* Pb2HfTiO6 (I4/m): DFT (PBE) mean atomic volume 13.2 Å3/atom
* L12 TiPd3: SevenNet-l3i5 (machine-learned potential) mean atomic volume 15.2 Å3/atom [experiment: volume = 13.94 Å³/atom (diffraction)]
* ScAlN2 (P4/mmm): DFT (r2SCAN) mean atomic volume 10.1 Å3/atom
* CaCo2As2 (I4/mmm): SevenNet-l3i5 (machine-learned potential) mean atomic volume 16.7 Å3/atom